First-principles data

At the r2SCAN level, Li2Ti2RhIrGa2 in P-4m2 shows a mean atomic volume of 14 Å^3/atom. At the r2SCAN+rVV10 level, Au3Bi2Sb in Cmcm shows a mean atomic volume of 25 Å^3/atom. According to r2SCAN+rVV10, CsK2In3Br6 in C2/m has a mean atomic volume of 34 Å^3/atom. At the r2SCAN level, CaMgPt2 in Pmmm shows a mean atomic volume of 18 Å^3/atom. As measured, LaVO4 (P21/c) has a volume of 13.91 Å³/atom (diffraction). At the r2SCAN level, LaVO4 in I41/a shows a mean atomic volume of 13 Å^3/atom. In the lab, RuO2 (P42/mnm) shows a volume of 10.45 Å³/atom (diffraction). According to r2SCAN, modified-fluorite ruthenium(IV) oxide has a mean atomic volume of 9 Å^3/atom. At the r2SCAN+rVV10 level, Ac2HgO2S2 in P-3m1 shows a mean atomic volume of 26 Å^3/atom. At the r2SCAN level, KPtS2O9 in P-1 shows a mean atomic volume of 13 Å^3/atom. According to r2SCAN+rVV10, Cs2SrCd2Te4 in C2/m has a mean atomic volume of 39 Å^3/atom. According to r2SCAN, Ca2ZnPtO6 in P2_1/c has a mean atomic volume of 12 Å^3/atom. According to r2SCAN, BaAg8Al4 in I4/mmm has a mean atomic volume of 19 Å^3/atom. According to r2SCAN+rVV10, Sr2Ag4BiSb3 in P-4m2 has a mean atomic volume of 26 Å^3/atom. According to r2SCAN, Rb2BiPaO6 in Fm-3m has a mean atomic volume of 16 Å^3/atom. In the lab, ErRh3B (Pm-3m) shows a volume of 14.34 Å³/atom (diffraction). At the r2SCAN level, perovskite-type ErRh3B shows a mean atomic volume of 14 Å^3/atom. According to r2SCAN+rVV10, Tl2MnPa2S6 in C2/m has a mean atomic volume of 28 Å^3/atom. At the r2SCAN+rVV10 level, C10H20O4 in P-1 shows a mean atomic volume of 8 Å^3/atom.